crystal, symmetry, system, functional, remark, result, measured
Ag12In3Au, Im-3m, -, PET-OMat-S (machine-learned potential), -, isotropic shear modulus μ (Hill approximation) 18.93 GPa; E_VRH 52.75 GPa; maximum phonon frequency at Γ (simulation cell) 140.8 cm-1; ΔE_mix vs. Pm-3m Ag₃In and Pm-3m Ag₃Au -7.403 meV atom⁻¹; isotropic Poisson ratio (VRH) 0.394; aggregate compressional wave velocity VP 3.254 km s⁻¹, -
Na2Te3Mo3O16, C2, "neutral Li interstitial, 24-atom cell", DD-RSH-CAM, doubtful, calculated widest DOS gap near the Fermi level EF 2.415 eV, undoped Na2Te3Mo3O16 (C2): band gap 2.95 eV
Zr-Ag-In compound Zr₂AgIn, No. 123, -, PET-MAD-S 1.6 (machine-learned potential), -, single-crystal elastic constant C44 64.87 GPa; isotropic Poisson ratio (VRH) 0.336; aggregate compressional wave velocity VP 4.166 km s⁻¹; vt (polycrystal) 2.069 km s⁻¹; θD from the mean sound velocity 251.4 K, -
Co-Pt-Ni compound CoPt₂Ni, No. 166, "(10-10) surface plane, 7.7 Å film", GGA-PBEsol, -, surface formation energy 2.31 J/m2, -
cesium silver lead chloride (Cs₂AgPbCl₆), No. 139, "neutral Cs vacancy defect, 40-atom cell", r²SCAN, -, average outward movement of the atoms coordinating the defect site 0.089 Å; maximum host-atom displacement 0.096 Å, -
BaO2, Cmce, -, PBEsol+D3, doubtful: it includes the strain energy of another functional's geometry, E_f -1.94 eV per atom, "BaO2 (I4/mmm): formation enthalpy -634.2 kJ/mol (298 K, Kubaschewski thermochemical tables)"
GeSi₆C, No. 38, "P on the Si site (next to 1 C), 1 in 24", HSE, -, density of states within about 0.4 eV of the Fermi energy 0.098 states/eV per atom, -
V-Pd compound VPd₃, No. 194, "In on the Pd site, 1 in 18", HSE, "doubtful: the cells may be in different spin or electronic states, so their differences needn't come from the stated change", density of states within about 0.4 eV of the Fermi energy 0.306 states/eV per atom; spin polarization P close to the Fermi level 25.40 %; highest spin moment of any atom 2.050 μB, -